Calculations on monoclinic Cu3GeO4 (space group No. 10) with r2SCANh yield a mean atomic volume of 10.9 Å³ per atom.
Calculations on trigonal Re3OsO (rhenium osmium oxide) (space group No. 164) with r²SCAN yield a mean atomic volume of 13.7 Å³ per atom.
Calculations on tetragonal CaHfNi2Sb2 (calcium hafnium nickel antimonide) (space group No. 115) with r²SCAN yield a mean atomic volume of 19.9 Å³ per atom.
With r²SCAN, we obtain for monoclinic TiV5C6 (titanium vanadium carbide) (space group No. 12) a mean atomic volume of 9.1 Å³ per atom.
Calculations on orthorhombic Sc3Os3Ge2B (space group No. 62) with r²SCAN yield a mean atomic volume of 15.6 Å³ per atom.
With GGA-PBEsol, we obtain for cubic MgZr3N4 (magnesium zirconium nitride) (space group No. 221) a mean atomic volume of 11.5 Å³ per atom.
Calculations on Co2P (space group Fm-3m) with r²SCAN yield a mean atomic volume of 11.1 Å³ per atom. In the lab, Co2P (Pnma) shows a volume of 10.92 Å³/atom (diffraction).
With r²SCAN, we obtain for tetragonal Cu4SiPS4 (space group No. 82) a mean atomic volume of 17.4 Å³ per atom.
Calculations on triclinic As2O2S (space group No. 1) with r2SCAN+rVV10 yield a mean atomic volume of 19.0 Å³ per atom.
Calculations on monoclinic GaAlS2 (gallium aluminum sulfide) (space group No. 15) with r²SCAN yield a mean atomic volume of 24.3 Å³ per atom.
Calculations on rhombohedral PTeI (space group No. 160) with HSE06+D3 yield a mean atomic volume of 27.7 Å³ per atom.
With r2SCAN+U, we obtain for Cu2ZnO4 (space group I41/a) a mean atomic volume of 9.7 Å³ per atom.
With r²SCAN, we obtain for orthorhombic ScPtCd intermetallic (space group No. 63) a mean atomic volume of 18.9 Å³ per atom.
Calculations on monoclinic TiRuO4 (titanium ruthenium oxide) (space group No. 14) with r²SCAN yield a mean atomic volume of 10.5 Å³ per atom.
Calculations on monoclinic ScSe2 (scandium selenide) (space group No. 12) with r²SCAN yield a mean atomic volume of 24.5 Å³ per atom.
Calculations on rhombohedral Li3Sc4Ni4Zn3Sb7 (space group No. 146) with HSE yield a mean atomic volume of 19.4 Å³ per atom.
With r2SCAN+rVV10, we obtain for rhombohedral Sn2TeI2 (space group No. 166) a mean atomic volume of 37.1 Å³ per atom.
With r2SCAN+U, we obtain for orthorhombic La2Cu2O5 (lanthanum copper oxide) (space group No. 55) a mean atomic volume of 12.5 Å³ per atom. Measurements on it find a volume of 12.53 Å³/atom (diffraction).
Calculations on MoGaGe2 (space group P42/mnm) with r²SCAN yield a mean atomic volume of 18.9 Å³ per atom.
Calculations on trigonal GaSiCN (space group No. 156) with r²SCAN yield a mean atomic volume of 10.8 Å³ per atom.
Calculations on cubic ZnPd3Se4 (zinc palladium selenide) (space group No. 218) with r²SCAN yield a mean atomic volume of 19.9 Å³ per atom.
Calculations on Sb2O2BrF (space group P-1) with r2SCAN+rVV10 yield a mean atomic volume of 20.1 Å³ per atom.
Calculations on tetragonal TlCuO (thallium copper oxide) (space group No. 119) with r2SCAN+U yield a mean atomic volume of 19.1 Å³ per atom.
Calculations on tetragonal MgAs2 (magnesium arsenide) (space group No. 98) with r²SCAN yield a mean atomic volume of 24.2 Å³ per atom.
With r²SCAN, we obtain for Ag6ZnBe2Si3Se12 (space group I-4) a mean atomic volume of 22.9 Å³ per atom.
With r²SCAN, we obtain for tetragonal V4P7 (vanadium phosphide) (space group No. 115) a mean atomic volume of 13.6 Å³ per atom.
With r2SCAN+rVV10, we obtain for ThCr2Si2-type SrPd2Sb2 (space group I4/mmm) a mean atomic volume of 23.4 Å³ per atom.
With r2SCAN+rVV10, we obtain for orthorhombic Mg2ZnAs2 (magnesium zinc arsenide) (space group No. 73) (nonmagnetic calculation) a mean atomic volume of 22.1 Å³ per atom.
With r²SCAN, we obtain for rock-salt LaP (space group Fm-3m) a mean atomic volume of 28.0 Å³ per atom. In experiments on LaP (Fm-3m), the volume is 27.18 Å³/atom (diffraction).
Calculations on tetragonal NaGdFe2Ti4O12 (space group No. 105) with r2SCAN+U yield a mean atomic volume of 10.7 Å³ per atom.
Calculations on tetragonal CuAlTe2 (copper aluminum telluride) (space group No. 122) with r²SCAN yield a mean atomic volume of 27.4 Å³ per atom.
Calculations on MgCd5As4 (space group Pbca) with r2SCAN+rVV10 yield a mean atomic volume of 25.1 Å³ per atom.